{"compound": "Mg3CdZn4O8", "space_group": "Pm", "method": "HSE06@PBE", "calculated lowest direct bandgap [eV]": 2.548}
{"compound": "Al4PAs2Sb", "space_group": "Cm", "method": "PET-MAD-S 1.6+D3(BJ) (machine-learned potential)", "atomic volume [A^3/atom]": 23.5}
{"compound": "Mn6RuPd", "space_group": "P-6m2", "method": "MACE-MPA-0 (machine-learned potential)", "compression modulus [GPa]": 72}
{"compound": "Mg17La2", "space_group": "P63/mmc", "method": "GGA-PBE", "atomic volume [A^3/atom]": 24.8, "expt.": "volume = 25.05 Å³/atom (diffraction)"}
{"compound": "Co8Ge5Si3", "space_group": "R3", "method": "GGA-PBE", "unit cell dimension a [Å]": 6.434, "lattice constant c [Å]": 15.86, "mass per unit volume [g/cm³]": 8.049, "⟨dNN⟩ [Å]": 2.342, "shortest bond length from Co to its first coordination sphere [Å]": 2.320, "largest Co–ligand distance in the first coordination shell [Å]": 2.893}
{"compound": "MgAu2SiS4", "space_group": "Pmn21", "method": "GGA-PBE", "ΔEf [eV/atom]": -0.55}
{"compound": "Nb2VW3", "space_group": "Cmmm", "method": "rev-vdW-DF2", "electronic density of states near the Fermi level (within about 0.2 eV) [states/eV per atom]": 0.675}
{"compound": "P2Se3", "space_group": "P21/c", "method": "SevenNet-0+D3(BJ) (machine-learned potential)", "lowest optical-branch frequency at the BZ center (negative for an imaginary mode) [cm-1]": 15.34}
{"compound": "TaNb7N8", "space_group": "Fmm2", "method": "PET-MAD-S 1.6 (machine-learned potential)", "remark": "without LO-TO splitting", "top zone-centre optical mode [cm-1]": 727}
{"compound": "omega-niobium", "method": "GGA-PBEsol", "electronic density of states near the Fermi level (within about 0.2 eV) [states/eV per atom]": 0.923, "avg. Fermi velocity vF [10⁵ m/s]": 4.653, "C11 [GPa]": 267.9, "C12 [GPa]": 148.5, "C13 [GPa]": 97.01, "C33 [GPa]": 383.9}
{"compound": "wurtzite SiGe", "space_group": "P63mc", "method": "r2SCAN+rVV10", "ΔEf [eV/atom]": 0.04}
{"compound": "Be2CrCo", "space_group": "Fm-3m", "method": "GGA-PBEsol", "compression modulus [GPa]": 169}
{"compound": "CSi3", "space_group": "P3m1", "system": "(0001) plane strained biaxially by -0.5%", "method": "r2SCAN+rVV10", "electronic density of states near the Fermi level (within about 0.2 eV) [states/eV per atom]": 0.156}
{"compound": "In4Ga4N3As5", "space_group": "P3m1", "method": "GGA-PBE", "ΔEf [eV/atom]": 0.02}
{"compound": "Na2Nb2O3S3", "space_group": "R3", "method": "HSE", "calculated lowest direct bandgap [eV]": 2.099}
{"compound": "MoCrNi2", "space_group": "P4/mmm", "system": "(001) plane strained biaxially by -2.4%", "method": "GGA-PBE", "remark": "doubtful", "calculated energy band gap [eV]": 0.00}
{"compound": "B1 scandium nitride", "method": "AM05", "atomic volume [A^3/atom]": 11.2, "expt.": "volume = 10.94 Å³/atom (diffraction)"}
{"compound": "BaTaPO2", "space_group": "P4/mmm", "method": "r²SCAN", "electronic density of states near the Fermi level (within about 0.2 eV) [states/eV per atom]": 0.160, "isotropic shear modulus μ (Hill approximation) [GPa]": 86.36, "Young's modulus E in the Hill approximation [GPa]": 215.8, "C11 [GPa]": 279.0, "C12 [GPa]": 143.2, "C13 [GPa]": 46.87}
{"compound": "Ga3AlN4", "space_group": "P-43m", "system": "(001) plane strained biaxially by +1.6%", "method": "HSE06@PBE", "calculated energy band gap [eV]": 3.43, "expt.": "Al0.25Ga0.75N (alloy): optical gap = 4.2 eV (film, nanostructure, 10 K, approximate absorption edge, waveguide layer in GaN quantum dot heterostructure, photoluminescence excitation)"}
{"compound": "fcc Ir", "space_group": "Fm-3m", "method": "LDA", "atomic volume [A^3/atom]": 13.8, "expt.": "volume = 14.15 Å³/atom (diffraction)"}
{"compound": "Ba2SnTi3O9", "space_group": "P4/mmm", "method": "MACE-MPA-0+D3(BJ) (machine-learned potential)", "lowest optical-branch frequency at the BZ center (negative for an imaginary mode) [cm-1]": -176.1}
{"compound": "HfWCN", "space_group": "R3m", "method": "MACE-MPA-0 (machine-learned potential)", "ΔEf [eV/atom]": -0.79}
{"compound": "YSc2In2N5", "space_group": "R3m", "method": "r²SCAN", "ΔEf [eV/atom]": -1.24}
{"compound": "CuAlTi2O6", "space_group": "R3", "system": "-3% uniaxial strain along [1-100], other dimensions held", "method": "HSE", "calculated energy band gap [eV]": 2.11}